Benchmark for C3H6N8O3 (P21/c)

### Volume
| source | value | notes |
|---|---|---|
| r²SCAN+rVV10 | 8.84 Å³/atom | calculated |
| lab | 9.21 Å³/atom | 150 K, diffraction |